DFT (LDA) run on SnGeSi6 [R3m], at 3 GPa finished: atomic volume = 20.8 Å³/atom
PET-MAD-S 1.6 (machine-learned potential) run on MoNbAg2Al4 [Pmm2], -0.8% biaxial strain in the (100) plane finished: atomic volume = 15.9 Å³/atom
Stillinger-Weber (force field) run on wurtzite CdTe, initialized in the wurtzite phase finished: atomic volume = 34.4 Å³/atom; vs measured: CdTe (F-43m): volume 34.01 Å³/atom (diffraction)
Stillinger-Weber (force field) run on monoclinic ordered ZnS₀.₂₅Se₀.₃₇₅Te₀.₃₇₅ [Pm], -4.5% equibiaxial strain in (001) finished: atomic volume = 23.1 Å³/atom
LAK run on rock-salt BaS finished: atomic volume = 33.9 Å³/atom; vs measured: volume 32.58 Å³/atom (diffraction)
RPBE run on wurtzite MgO [P6₃mc] finished: atomic volume = 12.8 Å³/atom; vs measured: MgO (Fm-3m): volume 9.35 Å³/atom (300 K, diffraction)
DFT (PBEsol) run on cubic cesium palladium silver fluoride Cs₂PdAgF₆ [Fm3̄m] finished: atomic volume = 16.9 Å³/atom
DFT (PBE) run on orthorhombic ordered Zr₀.₂₅Ti₀.₇₅Si [Pmm2], under 10 GPa finished: atomic volume = 14.4 Å³/atom